Calculated properties

When AgWO3 [Pm-3m] is calculated with PBEsol, the electronic DOS in a window of about ±0.2 eV centered on the Fermi energy is 0.224 states/eV per atom.
When HfPbCSn [P3m1] is calculated with PBEsol, the electronic DOS in a window of about ±0.2 eV centered on the Fermi energy is 0.569 states/eV per atom.
When CuScO2 [P3m1] (keeping the CuGaO2 lattice) is calculated with r²SCAN (remark: doubtful), the electronic DOS in a window of about ±0.2 eV centered on the Fermi energy is 0.137 states/eV per atom.
When FeSi2 [P4/mmm] (-1.5% uniaxial strain along [100]) is calculated with PBE, the electronic DOS in a window of about ±0.2 eV centered on the Fermi energy is 0.368 states/eV per atom, the average v_F is 2.377 10⁵ m/s, the strain energy per atom is 2.798 meV per atom and the uniaxial stress σ (positive in tension) is -4.703 GPa.
We ran LDA on AgSbSe2 [P4/mmm] (uniaxial [110] strain of +1.5%, laterally clamped) and found that its electronic DOS in a window of about ±0.2 eV centered on the Fermi energy is 0.277 states/eV per atom, its average v_F is 4.356 10⁵ m/s, its strain energy per atom is 2.241 meV per atom and its uniaxial stress σ (positive in tension) is 2.009 GPa.
When LuZrTaV [Pmm2] is calculated with SCAN, the electronic DOS in a window of about ±0.2 eV centered on the Fermi energy is 0.953 states/eV per atom and the average v_F is 3.327 10⁵ m/s.
We ran PBEsol on V4WCN4 [P3m1] (on the lattice of Nb4WCN4) and found that its electronic DOS in a window of about ±0.2 eV centered on the Fermi energy is 0.357 states/eV per atom.
When Ti3Nb2N5 [R-3m] is calculated with PW91, the electronic DOS in a window of about ±0.2 eV centered on the Fermi energy is 0.403 states/eV per atom.
We ran PBEsol on Ta3Nb3Ge2 [R32] (-1.5% uniaxial strain along [0001]) and found that its electronic DOS in a window of about ±0.2 eV centered on the Fermi energy is 1.192 states/eV per atom, its strain energy per atom is 1.879 meV per atom and its uniaxial stress σ (positive in tension) is -2.359 GPa.
We ran PBEsol on Au4NBr [I-4m2] (keeping the Au4NCl lattice) and found that its electronic DOS in a window of about ±0.2 eV centered on the Fermi energy is 0.200 states/eV per atom.
When GaFeO3 [Pm-3m] is calculated with PBE+U, the electronic DOS in a window of about ±0.2 eV centered on the Fermi energy is 0.324 states/eV per atom, the spin polarisation near the Fermi level is -1.58 % and the largest single-site spin moment (m_max) is 3.767 Bohr magnetons. In experiments on GaFeO3 (Pc2_1n, Pna21), the ordered moment is 3.9 μB (for Fe, Fe1 site).
We ran PBEsol on PtNiSi2 [Pmn2_1] (under 12 GPa) and found that its electronic DOS in a window of about ±0.2 eV centered on the Fermi energy is 0.256 states/eV per atom.
We ran LDA on CoNiGe [P3m1] and found that its electronic DOS in a window of about ±0.2 eV centered on the Fermi energy is 0.785 states/eV per atom and its largest single-site spin moment (m_max) is 0.000 Bohr magnetons.
When In3AlN2Sb2 [Cmm2] (under 1 GPa) is calculated with rev-vdW-DF2, the electronic DOS in a window of about ±0.2 eV centered on the Fermi energy is 0.274 states/eV per atom.
We ran PBE+D3(BJ) on Au7Cu3 [C2] (under biaxial strain of -1.5% in the (100) plane) (remark: doubtful: the k-mesh, or the interpolation on it, may be too coarse) and found that its electronic DOS in a window of about ±0.2 eV centered on the Fermi energy is 0.300 states/eV per atom.
We ran PBE on Ti2PdNiSi4 [Pm] (under 1.5 GPa) and found that its electronic DOS in a window of about ±0.2 eV centered on the Fermi energy is 0.438 states/eV per atom.
We ran LDA on AgCu2In [F-43m] (under 6 GPa) and found that its electronic DOS in a window of about ±0.2 eV centered on the Fermi energy is 0.251 states/eV per atom and its average v_F is 13.26 10⁵ m/s.
We ran r²SCAN on CsCl-type TiCu (remark: doubtful) and found that its electronic DOS in a window of about ±0.2 eV centered on the Fermi energy is 0.538 states/eV per atom and its spin polarisation near the Fermi level is -16.98 %.
When Mg2TlAl [F-43m] is calculated with MS2, the electronic DOS in a window of about ±0.2 eV centered on the Fermi energy is 0.417 states/eV per atom.
When PtPdAuCd [P2/m] (under biaxial strain of +3% in the (001) plane) is calculated with WC, the electronic DOS in a window of about ±0.2 eV centered on the Fermi energy is 0.525 states/eV per atom and the average v_F is 5.616 10⁵ m/s.
We ran PBEsol on PtRu3 [R-3m] and found that its electronic DOS in a window of about ±0.2 eV centered on the Fermi energy is 1.000 states/eV per atom and its average v_F is 5.166 10⁵ m/s.
We ran PBE+D3(BJ) on NaAlTe2 [Amm2] and found that its electronic DOS in a window of about ±0.2 eV centered on the Fermi energy is 0.394 states/eV per atom and its average v_F is 6.333 10⁵ m/s.
When FeAl [Pm-3m] (under 7.5 GPa) is calculated with r²SCAN, the electronic DOS in a window of about ±0.2 eV centered on the Fermi energy is 0.964 states/eV per atom, the average v_F is 3.435 10⁵ m/s, the spin polarisation near the Fermi level is -81.01 % and the largest single-site spin moment (m_max) is 0.793 Bohr magnetons. Experimentally, FeAl (Pm-3m) at ambient pressure has an ordered moment of 0 μB (for Fe).
We ran PBE on TaNbSiGe [Pmm2] (under 6 GPa) and found that its electronic DOS in a window of about ±0.2 eV centered on the Fermi energy is 0.359 states/eV per atom.
We ran r²SCAN on InGaAsSb [R3m] (under biaxial strain of +1% in the (0001) plane) and found that its electronic DOS in a window of about ±0.2 eV centered on the Fermi energy is 0.070 states/eV per atom.
We ran rSCAN on PdTeSe [P3m1] (under biaxial strain of -1.5% in the (0001) plane) and found that its electronic DOS in a window of about ±0.2 eV centered on the Fermi energy is 0.447 states/eV per atom.
We ran revTPSS on ZrTaSiPb [Pmmm] (under 12 GPa) and found that its electronic DOS in a window of about ±0.2 eV centered on the Fermi energy is 0.493 states/eV per atom.
When Fe3SnGe [R3m] (-0.75% biaxial strain in the (0001) plane) is calculated with PBE, the electronic DOS in a window of about ±0.2 eV centered on the Fermi energy is 0.558 states/eV per atom, the spin polarisation near the Fermi level is 14.47 %, the largest single-site spin moment (m_max) is 2.123 Bohr magnetons, the strain energy per atom is 1.672 meV per atom and the avg. in-plane stress (+ = tension) is -2.328 GPa.
We ran optB88-vdW on CrMoC2 [P4/mmm] and found that its electronic DOS in a window of about ±0.2 eV centered on the Fermi energy is 0.507 states/eV per atom, its average v_F is 3.756 10⁵ m/s, its spin polarisation near the Fermi level is 10.59 % and its largest single-site spin moment (m_max) is 1.867 Bohr magnetons.
We ran WC on NaLiNbO2 [P3m1] and found that its electronic DOS in a window of about ±0.2 eV centered on the Fermi energy is 0.355 states/eV per atom.
When CoCuIn2 [P-6m2] is calculated with PBEsol, the electronic DOS in a window of about ±0.2 eV centered on the Fermi energy is 0.681 states/eV per atom, the spin polarisation near the Fermi level is -25.02 % and the largest single-site spin moment (m_max) is 0.889 Bohr magnetons.
We ran PBE on Sr2RuZrO6 [P4/mmm] (under 8 GPa) and found that its electronic DOS in a window of about ±0.2 eV centered on the Fermi energy is 0.285 states/eV per atom, its spin polarisation near the Fermi level is -26.18 % and its largest single-site spin moment (m_max) is 1.327 Bohr magnetons.